{"compound": "LiSbSe₂", "space_group": "Cm", "method": "HSE06@PBE", "computed energy gap [eV]": 0.2}
{"compound": "AlGa₂N₃", "space_group": "P3m1", "system": "external pressure of 6 GPa", "measured": "AlGa2N3 (alloy, P63mc): band gap = 4.09 eV (film, photoluminescence peak)", "method": "HSE06@PBE", "computed energy gap [eV]": 3.7}
{"compound": "C15 Al₂Ca", "measured": "formation enthalpy = -100 kJ/mol", "method": "vdW-DF-cx", "formation energy from the elements [eV atom⁻¹]": -0.4}
{"compound": "NbTaNa₂O₆", "space_group": "Pmm2", "system": "external pressure of 6 GPa", "method": "WC", "computed minimum vertical band gap [eV]": 2.152}